Computed values

r2SCAN gives KGaPo2 [I4/mcm] a density of 6.25 g/cm³, an energy above competing phases of -43 meV/atom and a cohesive energy of 2.67 eV/atom.
r2SCAN gives orthorhombic SrBiCuS3 (strontium bismuth copper sulfide) [Pnma, #62] a net moment of 0.00 μB/atom.
HSE06 gives rhombohedral CdSn27O42 (cadmium tin oxide) [R3, #146] a calculated band gap with spin-orbit coupling of 2.80 eV.
r2SCAN+rVV10 predicts that tetragonal Li7BiS2 (lithium bismuth sulfide) [I4/mmm, #139] has an energy of formation of -1.10 eV/atom.
RPA, on RPBE's structures predicts that the (001) surface of monoclinic NiRhBi4 intermetallic [P21/c, #14] has an adsorption energy of OH in the RPA of 0.53 eV, an adsorption energy of O in the RPA of 1.24 eV and an adsorption energy of O less that of OH in the RPA of 0.71 eV.
r2SCAN gives tetragonal AsLaO4 [I41/a, #88] a static permittivity of 14.5.
r2SCAN gives the (011) surface of orthorhombic Ta4ReN3 (tantalum rhenium nitride) [Amm2, #38] a surface energy of 2.94 J/m2.
r2SCAN+U gives Fe3CrV4O16 [C2] a bulk modulus of 151 GPa.
Experiment gives PbSe (Fm-3m) a band gap of 0.27 eV (powder, diffuse reflectance). vdW-DF-cx predicts that orthorhombic PbSe (lead selenide) [Cmcm, #63] has a calculated band gap of 0.67 eV.
When O4SSr (celestine, Pnma) is measured, the density is 3.96 g/cm³. r2SCAN predicts that tetragonal O4SSr [I41/a, #88] has a density of 3.98 g/cm³, an energy above competing phases of 37 meV/atom and a cohesive energy of 5.07 eV/atom.
r2SCAN gives Rb2Pt2CuAg [Pmmn] a net moment of 0.00 μB/atom.
r2SCAN+rVV10 gives trigonal Sr2CaF6 (strontium calcium fluoride) [P-3m1, #164] a bulk modulus of 81 GPa.
r2SCAN+rVV10 predicts that the (10-1) surface of monoclinic As2Os2SeTe [P21, #4] has a surface energy of 1.51 J/m2.
r2SCAN predicts that orthorhombic AuTaS3 (gold tantalum sulfide) [Cmcm, #63] has a shear modulus of 49 GPa and a Young's modulus of 126 GPa.
r2SCAN gives monoclinic As4CdHgSi2 [Pc, #7] an electronic permittivity by r2SCAN of 13.55.
r2SCAN predicts that tetragonal MgO6PdTe [P42nm, #102] has a bulk modulus of 187 GPa.